Crystal & Space group & System & experimental value & Method & Remark & Result \\
\hline
Lu$_{2}$La$_{2}$S$_{4}$TeSe & C2, No. 5 & - & - & r2SCAN & - & highest zone-centre vibration of the computed cell 324.9 cm⁻¹ \\
NaICl$_{2}$ & R$\bar{3}$m, No. 166 & - & - & PBEsol & - & hole mass (harmonic mean over directions) 1.484 m_e \\
Ga$_{3}$Sc$_{5}$N$_{8}$ & R$\bar{3}$m, No. 166 & - & - & PBEsol & - & volume 10.5 Å³/atom \\
GaAlY$_{2}$O$_{6}$ & P2$_{1}$/c, No. 14 & - & - & MACE-MPA-0+D3(BJ) (machine-learned potential) & - & formation energy -3.26 eV/atom \\
TiV6Ga & Amm2 & on the lattice of TiNb6Ga & - & HSE06 & - & density of states within about 0.2 eV of the Fermi level 0.922 states/eV per atom \\
InAgSc & Amm2, No. 38 & - & - & r2SCAN & - & formation energy -0.39 eV/atom \\
CaNaAsO$_{4}$ & I$\bar{4}$, No. 82 & - & - & SevenNet-l3i5 (machine-learned potential) & - & shear modulus (Hill average) 13.84 GPa; Young's modulus (Hill average) 36.65 GPa; elastic constant C11 44.40 GPa; elastic constant C12 26.60 GPa; elastic constant C13 27.64 GPa; elastic constant C33 65.97 GPa \\
ScNaSe$_{2}$ & R$\bar{3}$m, No. 166 & - & - & WC & - & calculated band gap 1.21 eV \\
Rh$_{2}$MgCaN$_{2}$ & Fmmm, No. 69 & - & - & HISS & - & calculated band gap 0.00 eV \\
AlPd$_{2}$Pt & P4/mmm, No. 123 & with the lattice vectors of PtPd$_{2}$In & - & HSE06 & - & calculated band gap 0.00 eV \\
InScDy$_{2}$O & P4/mmm, No. 123 & - & - & HSEsol & - & volume 19.9 Å³/atom \\
HfPdNiCu & Pmmm & - & - & LDA & - & volume 13.6 Å³/atom \\
LiO$_{4}$Cl & I$\bar{4}$2m, No. 121 & - & LiO4Cl (Pnma): formation enthalpy = -381 kJ/mol, or -0.6581 eV/atom (298.15 K, evaluated thermochemical table) & LDA & - & formation energy -0.91 eV/atom \\
CaPb2SnTe4 & P2/m & -1.2% uniaxial strain along [001] & - & HSE06 & without LO-TO splitting & highest zone-center phonon 168 cm-1 \\
GaInN$_{2}$ & R3m, No. 160 & +1% isotropic strain within the (0001) plane & In0.5Ga0.5N (alloy, wurtzite, P63mc): band gap = 1.75 eV (film, 295 K, optical absorption) & HSE06 & - & calculated smallest direct gap 1.223 eV \\
AlRhZrSr & F$\bar{4}$3m, No. 216 & - & - & HSE06 & - & calculated smallest direct gap 1.305 eV; hole mass (harmonic mean over directions) 0.279 m_e \\